Computed values

- CdHgS2 in R3m: ωB97X computed energy gap 5.4 eV
- W₃MoGe₂Si₆ in Pm, No. 6: DFT-PBEsol volume per atom 14 Å^3/atom
- CaScIrPt in Amm2, No. 38: MACE-MPA-0 (machine-learned potential) (remark: doubtful: it relaxed to a cell whose proportions differ from the given one's by over 8%; without LO-TO splitting) highest phonon wavenumber at q = 0 (without LO–TO splitting) 216 1/cm
- Ti₂S₂SeTe in Cm, No. 8: DFT-HSE06 computed energy gap 0.0 eV
- Fe₇Ni₂ in P3̄m1, No. 164, +3.6% (0001) biaxial strain: PBEsol+SOC density of states within about 0.2 eV of the Fermi energy 1.098 states/eV per atom, highest spin moment of any atom 2.663 μB, maximum absolute m_orb over all atomic sites 0.064 μB
- InSn₃ in I4̄2d, No. 122: SevenNet-0 (machine-learned potential) volume per atom 29 Å^3/atom
- Sc₂Rh₄Ag₂B in I4/mmm, No. 139: MACE-MPA-0 (machine-learned potential) bulk elastic modulus 146 GPa
- Sn2GeSi5 in Ima2: DFT-HSE06 heat of formation 0.1 eV/atom
- tribarium dinitride in C2/m, No. 12: MACE-MPA-0 (machine-learned potential) volume per atom 31 Å^3/atom
- Rb₃CsAg₂Bi₂ in Pm, No. 6: DFT-r2SCAN lowest q = 0 optical phonon frequency ν_opt (minus sign if imaginary) 33.02 1/cm
- simple cubic elemental tin: rSCAN volume per atom 29 Å^3/atom [experiment: Sn (I41/amd): volume 27.05 Å³/atom (diffraction)]
- In₆GaN₇ in R3, No. 146, uniaxially strained by +1.2% along [11̄00]: DFT-PBEsol ΔE vs. the undeformed cell 0.972 meV atom⁻¹, σ (uniaxial, tension positive) 1.853 GPa